Computed values

| formula | symmetry | case | theory | remark | E_vac − E_F [eV] | lab value |
|---|---|---|---|---|---|---|
| NiSi (nickel monosilicide) | Pnma, #62 | (1 0 0) facet, outer planes as cut: Ni/Ni/Si/Si at depths of 0.0/0.1/1.0/1.7 Å, axes: 5.2 × 3.4 × 5.6 Å | rev-vdW-DF2 | not checked against measurements | 5.0 | NiSi (Pnma): work function = 4.82 eV |
| NiAl (nickel monoaluminide) | Pm3̄m, #221 | (2 1̄ 1)-oriented surface, unreconstructed, vicinal to Al-ended (100), second lowest-energy edge termination in PBEsol at midway chemical potentials, whose least coordinated atom is Ni with 8 neighbours, with 1 fewer Al atom per period than the crystal and its terraces would have | RPBE on rescaled PBEsol geometries | not checked against measurements | 4.3 | - |
| two layers of pseudomorphic Ru on Rh(111) | - | - | RPBE | the added element's arrangement is assumed | 4.7 | - |
| two layers of pseudomorphic Ag on Mo(110) | - | - | RPBE | the added element's arrangement is assumed | 4.3 | - |
| Pt2Si | I4/mmm | (301) surface, outer planes as cut: Si/Pt/Pt/Si at depths of 0.0/0.3/1.0/1.3 Å, axes: 4.0 × 4.0 × 6.0 Å | rev-vdW-DF2 | not checked against measurements | 5.2 | Pt2Si (I4/mmm): work function = 5.6 eV (approximate mid-value of reported values) |
| Pt(110)-(1×2), with missing rows | - | - | GGA-PBEsol | - | 5.5 | - |
| (2 0 1) PdAl surface | P2₁3, #198 | outer planes as cut: Pd/Pd/Pd/Pd at depths of 0.0/0.2/0.6/0.8 Å | RPBE//rev-vdW-DF2 | not checked against measurements | 4.1 | - |
| I/Ir(111) at 0.25 ML coverage | - | - | r2SCAN+rVV10 | the slab's magnetism may be an artefact; the added element's arrangement is assumed | 4.2 | - |
| NiSi₂ (nickel disilicide) | Fm3̄m, #225 | (3 3 1) facet, outer planes as cut: Ni/Si/Si/Ni at depths of 0.0/0.3/0.9/1.2 Å | r2SCAN+rVV10//rev-vdW-DF2 | not checked against measurements | 4.8 | NiSi2 (Fm-3m): work function = 5.03 eV |
| Ta(110) with Cu in a quarter of its top layer | - | - | GGA-PBEsol | the added element's arrangement is assumed | 4.4 | - |
| Ru (ruthenium) | P6₃/mmc, #194 | (404̄3) facet, unreconstructed, terrace ending in a close pair of planes, vicinal to (10-11), lowest-energy edge termination in PBEsol, whose least coordinated atom is Ru with 8 neighbours | GGA-PBEsol | not checked against measurements | 5.0 | Ru (hexagonal close packed, P63/mmc): work function = 4.71 eV |
| WSi₂ (tungsten disilicide) | I4/mmm, #139 | (1 0 2) facet, outer planes as cut: Si/Si/W/Si at depths of 0.0/0.4/0.8/1.2 Å, axes: 3.2 × 3.2 × 7.9 Å | RPBE//rev-vdW-DF2 | not checked against measurements | 4.9 | WSi2 (I4/mmm): work function = 4.7 eV (approximate mid-value of reported values) |
| PtSi (platinum silicide) | Pnma, #62 | (2 0 1) facet, outer planes as cut: Pt/Si/Pt/Pt at depths of 0.0/0.2/0.3/1.3 Å, axes: 5.7 × 3.6 × 6.0 Å | rev-vdW-DF2 | not checked against measurements | 5.3 | PtSi (Pnma): work function = 5.4 eV (approximate mid-value of reported values) |
| copper (111) surface with a quarter of its top-layer atoms replaced by magnesium | - | - | RPBE | the added element's arrangement is assumed | 3.8 | - |
| MoSi₂ (molybdenum disilicide) | I4/mmm, #139 | (0 0 1) facet, outer planes as cut: Mo/Si/Si/Mo at depths of 0.0/1.3/2.6/3.9 Å, axes: 3.2 × 3.2 × 7.9 Å | rev-vdW-DF2 | not checked against measurements | 4.2 | MoSi2 (I4/mmm): work function = 4.73 eV |
| TaSi2 | P6422 | (10-10) surface, outer planes as cut: Si2/Si/Ta2/Si at depths of 0.0/0.7/1.4/2.2 Å | r2SCAN+rVV10//rev-vdW-DF2 | not checked against measurements | 4.6 | TaSi2 (P6222): work function = 4.71 eV (298 K) |
| RuAl | Pm-3m | (210) surface, unreconstructed, vicinal to (110), lowest-energy edge termination in PBEsol at midway chemical potentials, whose least coordinated atom is Al with 8 neighbours, with 0.5 more Al atoms per period than the crystal and its terraces would have | r2SCAN+rVV10 on rescaled PBEsol geometries | not checked against measurements | 4.4 | - |
| (011̄1) Ni₂Al₃ surface | P3̄m1, #164 | outer planes as cut: Al/Ni/Al/Al at depths of 0.0/0.5/0.9/1.9 Å, axes: 4.0 × 4.0 × 4.9 Å | optB88-vdW//rev-vdW-DF2 | not checked against measurements | 4.6 | - |
| W(110) under 1.5% of biaxial tension | - | - | r2SCAN+rVV10 | - | 4.9 | - |
| VSi₂ (vanadium disilicide) | P6₂22, #180 | (112̄1) facet, outer planes as cut: VSi2/Si/VSi/VSi2 at depths of 0.0/0.3/0.4/1.8 Å | RPBE//rev-vdW-DF2 | not checked against measurements | 4.3 | VSi2 (P6222): work function = 3.2 eV (298 K) |
| CoSi2 | Fm-3m | (331) surface, outer planes as cut: Co/Si/Si/Co at depths of 0.0/0.3/0.9/1.2 Å | rev-vdW-DF2 | not checked against measurements | 4.8 | CoSi2 (Fm-3m): work function = 4.4 eV |
| ZrAl₃ (zirconium trialuminide) | I4/mmm, #139 | (1 1 2) facet, outer planes as cut: Al2/Zr/Al/Al2 at depths of 0.0/0.6/0.7/1.3 Å, axes: 4.0 × 4.0 × 17.3 Å | r2SCAN+rVV10//rev-vdW-DF2 | not checked against measurements | 4.2 | ZrAl3 (phase not stated): work function = 3.31 eV (1400 K, approximate) |
| TiN | Fm-3m | (335) surface, unreconstructed, vicinal to N-ended (111), lowest-energy edge termination in PBEsol at midway chemical potentials, whose least coordinated atom is N with 3 neighbours, with 0.33 fewer N atoms per period than the crystal and its terraces would have | GGA-PBEsol | not checked against measurements | 5.7 | TiN (Fm-3m): work function = 4.6 eV |
| Co | P63/mmc | (0001) surface, 15.9 Å slab, relaxed in the 1×1 cell, cut between atomic planes 1.98 Å apart | GGA-PBEsol | - | 5.1 | Co (hcp, P63/mmc): work function = 5.1 eV ((0001) face, 300 K, photoemission) |
| Ti₅Si₃ (pentatitanium trisilicide) | P6₃/mcm, #193 | (101̄0) facet, outer planes as cut: Ti2/Ti2/Ti2Si2/Ti2 at depths of 0.0/0.5/2.2/3.8 Å | r2SCAN+rVV10//rev-vdW-DF2 | not checked against measurements | 4.0 | Ti5Si3 (P63/mcm): work function = 3.71 eV |
| (1 1 0) CuAl surface | C2/m, #12 | outer planes as cut: Cu/Cu/Cu/Al at depths of 0.0/0.4/0.8/1.0 Å, axes: 12.1 × 4.1 × 6.9 Å | optB88-vdW//rev-vdW-DF2 | not checked against measurements | 4.6 | - |
| Al3Sc | Pm-3m | (110) surface, outer planes as cut: Al2/AlSc/Al2/AlSc at depths of 0.0/1.4/2.9/4.3 Å | rev-vdW-DF2 | not checked against measurements | 4.2 | - |
| RhSi (rhodium silicide) | Pnma, #62 | (1 1 1) facet, outer planes as cut: Si/Rh/Rh/Si at depths of 0.0/0.8/1.1/1.9 Å, axes: 5.6 × 3.1 × 6.4 Å | optB88-vdW//rev-vdW-DF2 | not checked against measurements; the surface reconstructs far from this termination | 5.0 | - |
| Rh2Si | Pnma | (101) surface, outer planes as cut: Si/Rh/Rh/Rh at depths of 0.0/0.2/0.5/0.7 Å, number 2 by rising energy of 2 such terminations, which differ deeper down, axes: 5.5 × 3.9 × 7.4 Å | optB88-vdW//rev-vdW-DF2 | not checked against measurements | 5.1 | - |
| ScSi (scandium monosilicide) | Cmcm, #63 | (0 1 0) facet, outer planes as cut: Sc/Si/Si/Sc at depths of 0.0/0.6/2.2/2.7 Å, axes: 4.0 × 9.9 × 3.7 Å | r2SCAN+rVV10//rev-vdW-DF2 | not checked against measurements | 2.7 | - |
| Ni₂Si (dinickel silicide) | Pnma, #62 | (0 1 2) facet, outer planes as cut: Ni/Ni/Ni/Ni at depths of 0.0/0.1/0.5/0.6 Å, axes: 5.0 × 3.7 × 7.0 Å | r2SCAN+rVV10//rev-vdW-DF2 | not checked against measurements | 4.8 | Ni2Si (Pnma): work function = 4.94 eV |
| NbSi₂ (niobium disilicide) | P6₄22, #181 | (101̄1) facet, outer planes as cut: Nb/NbSi/Si/Si at depths of 0.0/0.6/1.1/1.7 Å | optB88-vdW//rev-vdW-DF2 | not checked against measurements | 3.7 | NbSi2 (P6222): work function = 4.2 eV |